Computed values

According to B3LYP, CoGa3 [P42/mnm, #136] has a formation enthalpy of -0.1 eV atom⁻¹. In experiments on CoGa3 (P42/mnm), the formation enthalpy is -118 kJ/mol (give or take 0.023, by high-temperature direct synthesis calorimetry).
At the r²SCAN+D3 level, orthorhombic EuF3 shows a magnetic moment per atom of 1.5 μB/atom.